Simulation summary

1. Sc2AlN3 (space group P-3m1), P3m1 order with 17% unlike pairs: PBEsol energy of formation -1.8 eV/atom
2. C3Ge3Si4 (space group #44): r²SCAN (remark: doubtful: it includes the strain energy of another functional's geometry) energy of formation 0.7 eV/atom
3. H5Ti4 (space group #111): PBE energy of formation -0.4 eV/atom
4. NbO8TiV2 (space group #65): PBEsol energy of formation -2.7 eV/atom
5. B2 AlIr: r2SCAN+SOC energy of formation -1.0 eV/atom; vs experiment: formation enthalpy = -185.5 kJ/mol (powder, direct synthesis calorimetry)
6. ordered Mg0.5Zn0.5Se (space group #160): WC (remark: doubtful: it includes the strain energy of another functional's geometry) energy of formation -0.9 eV/atom
7. NiPd (space group #12): optB88-vdW (remark: doubtful: it includes the strain energy of another functional's geometry) energy of formation 0.0 eV/atom
8. BaMnSb2 (space group #139): LDA (remark: not the ground state; doubtful: it includes the strain energy of another functional's geometry) energy of formation -0.3 eV/atom
9. Co2NiSi6 (space group #164): PBE energy of formation -0.5 eV/atom
10. AgCrP2Se6 (space group #5): LDA energy of formation -0.2 eV/atom
11. Hf2N5Nb2Zr (space group #44): MACE-MPA-0 (machine-learned potential) energy of formation -1.5 eV/atom
12. ZnGeN2 (space group P-6m2): rev-vdW-DF2 energy of formation 0.6 eV/atom
13. ordered Hf0.5Ti0.5Ge (space group #11): PBE energy of formation -0.6 eV/atom
14. Hf3Nb2Se8Te2 (space group #156): PBE+D3(BJ) energy of formation -1.0 eV/atom
15. GeO3Sn (space group #155): r2SCAN+rVV10 energy of formation -1.3 eV/atom
16. AlCdInO4 (space group #160): PBEsol+D3 (remark: doubtful: it includes the strain energy of another functional's geometry) energy of formation -2.1 eV/atom
17. KMnO4Sb (space group #148): PBE+U energy of formation -1.9 eV/atom
18. AuAsF4 (space group Cmmm): PET-MAD-S 1.6 (machine-learned potential) energy of formation -1.4 eV/atom
19. Cd2ClSb (space group #156): r²SCAN (remark: doubtful: it includes the strain energy of another functional's geometry) energy of formation -0.4 eV/atom
20. Bi2O2Te (space group #139): SevenNet-l3i5 (machine-learned potential) energy of formation -0.9 eV/atom
21. Co3PdSi4 (space group #146): PBEsol (remark: doubtful: it includes the strain energy of another functional's geometry) energy of formation -0.6 eV/atom
22. Cu7GeO8 (space group #8): rev-vdW-DF2 energy of formation -0.7 eV/atom
23. cubic double perovskite Ba2FeMoO6: RPBE energy of formation -2.1 eV/atom
24. GeSSe (space group #156): PET-OMat-S+D3(BJ) (machine-learned potential) energy of formation -0.2 eV/atom
25. Ga2In2N3Sb (space group #38): LDA (remark: doubtful: it includes the strain energy of another functional's geometry) energy of formation 0.1 eV/atom
26. GeLaNbO8Si (space group #119): r²SCAN energy of formation -2.7 eV/atom
27. InGaAsCl (space group P3m1): PET-OMAD-S (machine-learned potential) (remark: doubtful: it includes the strain energy of another functional's geometry) energy of formation -0.2 eV/atom
28. AlAsN2 (space group #156): PBEsol energy of formation -0.2 eV/atom
29. ordered Sr0.5Ca0.5ZrO3 (space group #65): r²SCAN energy of formation -3.5 eV/atom
30. Br2InP2V (space group #187): LDA energy of formation -0.5 eV/atom
31. ordered WS1.5Te0.5 (space group #44): PBE (remark: doubtful: it includes the strain energy of another functional's geometry) energy of formation -0.6 eV/atom
32. BC2Ta (space group #186): r2SCAN+rVV10 energy of formation 0.5 eV/atom